Zr4ZnCdO (space group P-1) was studied in HSE12s, where its average volume per atom equals 18.5 Å³ per atom.
Within MACE-MPA-0 (machine-learned potential), Mn4Al3Ga9 (space group P2/m) is found to have an average volume per atom of 16.6 Å³ per atom.
Ba2TeH2 (space group I4/mmm) was studied in PET-MAD-S 1.6+D3(BJ) (machine-learned potential), where its average volume per atom equals 26.3 Å³ per atom.
Within GGA-PBEsol, Si8C2Sn5Ge (space group Amm2) is found to have an average volume per atom of 21.0 Å³ per atom.
ZrRu2Si2 (space group I4/mmm) was studied in MACE-MPA-0 (machine-learned potential), where its average volume per atom equals 15.8 Å³ per atom.
Fe2Pd3Ni7 (space group Cmmm) was studied in GGA-PBEsol, where its average volume per atom equals 11.7 Å³ per atom.
Sr2Au2Sb (space group P4/mbm) was studied in r2SCAN+SOC, where its average volume per atom equals 27.5 Å³ per atom.
Within r²SCAN, iridium(IV) fluoride (space group Fdd2) is found to have an average volume per atom of 12.8 Å³ per atom.
Within r²SCAN, Ag2CuSbTe4 (space group I-42m) is found to have an average volume per atom of 31.3 Å³ per atom.
Sc5RuAl4 (space group P4/mmm) was studied in SevenNet-0 (machine-learned potential), where its average volume per atom equals 18.9 Å³ per atom.
Within r²SCAN, TlAsTe2 (space group R3m) is found to have an average volume per atom of 31.3 Å³ per atom.
Within r2SCAN+D3(BJ)-ATM, Sc3GeS2 (space group P-3m1) is found to have an average volume per atom of 18.7 Å³ per atom.
Ta3NbS10 (space group P1) was studied in r²SCAN, where its average volume per atom equals 22.1 Å³ per atom.
Within PET-OMat-S (machine-learned potential), Y3ScAl4 (space group P4/mmm) is found to have an average volume per atom of 22.3 Å³ per atom.
Experiment gives Ta3Sn (Pm-3n) a volume of 18.36 Å³/atom (diffraction). A15 Ta3Sn was studied in SevenNet-0 (machine-learned potential), where its average volume per atom equals 18.9 Å³ per atom.
Within PET-OMAD-S (machine-learned potential), AlSnO3 (space group P-31m) is found to have an average volume per atom of 13.9 Å³ per atom.
Within r²SCAN, lanthanum polonide (space group Fm-3m) is found to have an average volume per atom of 36.7 Å³ per atom.
Sr2CdPAs (space group Cmc2_1) was studied in PET-MAD-S 1.6+D3(BJ) (machine-learned potential), where its average volume per atom equals 27.3 Å³ per atom.
Experiment gives EuOBr (P4/nmm) a volume of 20.57 Å³/atom (diffraction). Within GGA-PBEsol, europium(III) oxybromide (space group P4/nmm) is found to have an average volume per atom of 20.2 Å³ per atom.
scandium orthoarsenate (space group Cmcm) was studied in GGA-PBEsol, where its average volume per atom equals 12.8 Å³ per atom.
SrPtAl3 (space group Fmm2) was studied in PET-OMAD-S (machine-learned potential), where its average volume per atom equals 20.4 Å³ per atom.
Cd4Sn4Se5STe2 (space group I4mm) was studied in SevenNet-l3i5 (machine-learned potential), where its average volume per atom equals 27.1 Å³ per atom.
Within PET-OMAD-S (machine-learned potential), Pt4In (space group I4/m) is found to have an average volume per atom of 15.8 Å³ per atom.
Within HSE06, Ba6MgPbO2 (space group Fm-3m) is found to have an average volume per atom of 34.0 Å³ per atom.